With PBEsol, we obtain for CsBiSeS (Cm, No. 8) a mean electron mass of 0.19 m_e. With MACE-MPA-0 (machine-learned potential), we obtain for MgTaZn2 (Fm-3m, No. 225) (remark: without LO-TO splitting) a top optical phonon of 275 cm-1. With LDA, we obtain for HfTi3Zn4 (I4/mmm) a volume of 15.0 Å³/atom. Calculations on CaGa2Te4 (P-42m) with r2SCAN yield a calculated smallest direct gap of 0.985 eV. Calculations on Al4GeO8 (C2/m, No. 12) with rigid-ion Morse (force field) yield a volume of 9.6 Å³/atom. Calculations on cubic antiperovskite Sr3SnO with r2SCAN (remark: without LO-TO splitting) yield a top optical phonon of 251 cm-1. With HSEsol, we obtain for Y2SiSe (P4/mmm) a lowest optical phonon at the zone centre (negative if imaginary) of 102.7 cm⁻¹. With DD-r²SCANH, we obtain for Sc2ZnHfO6 (R3, No. 146) a calculated band gap of 6.99 eV. Calculations on LaAu2Sn2 (I4/mmm) (on the lattice of LaAu2Ge2) with r2SCAN yield a density of states within about 0.2 eV of the Fermi level of 0.270 states/eV per atom. With PET-OMat-S (machine-learned potential), we obtain for BaMgAuGa2 (Imm2, No. 44) a lowest optical phonon at the zone centre (negative if imaginary) of 59.86 cm⁻¹. Calculations on PdSn (P63/mmc, No. 194) with PBEsol yield an energy of formation of -0.55 eV/atom. Calculations on Cu2GeCl6 (R-3, No. 148) with r2SCAN yield a calculated smallest direct gap of 0.831 eV. Calculations on BaLa3Al8 (P3m1) with PET-MAD-S 1.6 (machine-learned potential) yield a volume of 23.2 Å³/atom. With r2SCAN, we obtain for Zr5Mo (C2/m, No. 12) (+1.2% biaxial strain in the (001) plane) a volume of 22.1 Å³/atom. Calculations on α-N (Pa-3) with HSE06+D3 (remark: doubtful: two programs disagree under rev-vdW-DF2) yield a volume of 21.3 Å³/atom. Calculations on Ir5Pt (Cmmm) (-1% biaxial strain in the (001) plane) with PBEsol yield a lowest optical phonon at the zone centre (negative if imaginary) of 115.0 cm⁻¹. Calculations on AlGeTe3 (P-31m) with rVV10 (remark: doubtful) yield a hole mass (harmonic mean over directions) of 0.543 m_e. Calculations on MgBe2ZnSe4 (P-42m, No. 111) with PBEsol+U yield a volume of 20.2 Å³/atom. Calculations on GaSF (R3m, No. 160) (at 4 GPa) with r²SCAN+D3(BJ) (remark: without LO-TO splitting) yield a top optical phonon of 650 cm-1. Calculations on K2NaBr3 (Immm) with PET-OMat-S (machine-learned potential) yield a bulk modulus of 14 GPa. With EAM (force field), we obtain for AgCuAl2 (R3m) (remark: doubtful: it relaxed to a cell whose proportions differ from the given one's by over 8%; without LO-TO splitting) a top optical phonon of 268 cm-1. Calculations on NbGa3 (I4/mmm) (+0.8% uniaxial strain along [001]) with HSE06 yield a volume of 15.8 Å³/atom. As measured, unstrained NbGa3 (I4/mmm) has a volume of 15.65 Å³/atom (293 K, diffraction). With PBEsol, we obtain for Bi2Te2O7 (C2/m) (remark: without LO-TO splitting) a top optical phonon of 673 cm-1. Calculations on 2H-CuAlO2 (-3.6% biaxial strain in the (11-20) plane) with MACE-MPA-0+D3(BJ) (machine-learned potential) yield an energy relative to the unstrained cell of 41.55 meV/atom and a mean in-plane stress, positive in tension of -19.51 GPa. Calculations on K2AcSbTe4 (P2/m, No. 10) with mBEEF yield an energy of formation of -1.12 eV/atom. Calculations on Pb2TiF8 (C2/m, No. 12) with rVV10 (remark: doubtful) yield a hole mass (harmonic mean over directions) of 1.242 m_e. With PBEsol, we obtain for ScRh2CuB (P4/mmm, No. 123) a bulk modulus of 192 GPa. Calculations on Sr3ZnO4 (I-42m, No. 121) with PBEsol yield a volume of 16.2 Å³/atom. Calculations on Mg2CdO3 (P-3m1, No. 164) (at 6 GPa) with HSE06 yield a volume of 10.2 Å³/atom. Calculations on SrPb3S4 (R-3m, No. 166) (+0.5% uniaxial strain along [1-100]) with PBEsol (remark: doubtful) yield a mean electronic relative permittivity of 10.87 and a long-wavelength refractive index (mean over directions) of 3.297. With PBEsol, we obtain for Ca2InGaN2 (P4mm) (at 3 GPa) a lowest optical phonon at the zone centre (negative if imaginary) of 111.5 cm⁻¹. Calculations on LuTiAl6 (P4/mmm, No. 123) with PBEsol yield a bulk modulus of 98 GPa.